RuNiGeSi (P2₁, monoclinic), (100) face, film 14.0 angstroms in thickness
functional: DFT-PBEsol
remark: doubtful: it includes the strain energy of another functional's geometry
surface energy γ: 1.81 J/m^2

Ti₃Cr₃S (Cm, monoclinic)
functional: DFT (LDA)
ΔE_f: -0.21 eV per atom

orthorhombic tridymite (silicon(IV) oxide) (C222₁, orthorhombic)
functional: non-SCC DFTB (tight binding)
volume per atom: 13.9 Å^3/atom
lab value: volume 15.08 Å³/atom (diffraction)

Cd3Zn2S4Se (Cm), neutral Zn vacancy (next to 3 S and 1 Se), 30-atom cell, from the pure elements
functional: DFT-PBE
defect formation enthalpy ΔH_f: 3.50 eV

In3GaAl4 (Pm)
functional: DFT-PBEsol
ΔE_f: 0.11 eV per atom

CrTiS₄ (Cmmm, orthorhombic), neutral chromium vacancy (VCr), 24-site supercell, all Δμ = 0 relative to the elemental phases
functional: vdW-DF-C09
defect formation enthalpy ΔH_f: 3.57 eV

hafnium zirconate (P2₁/m, monoclinic), bismuth dopant on a hafnium site (BiHf), 1 of 4 replaced
functional: DFT-PBEsol
lattice parameter a: 5.224 Å
b-axis lattice constant: 3.605 Å
c lattice constant: 7.209 Å
⟨d_NN⟩ (dopant site, 4-fold coordination): 2.190 Å
relative change in volume per atom: 3.399 %

aluminium nitride, (10-10) face, film 5.4 angstroms in thickness
functional: DFT (LDA)
electron affinity (EA): 3.36 eV
lab value: AlN (P63mc): electron affinity 1.9 eV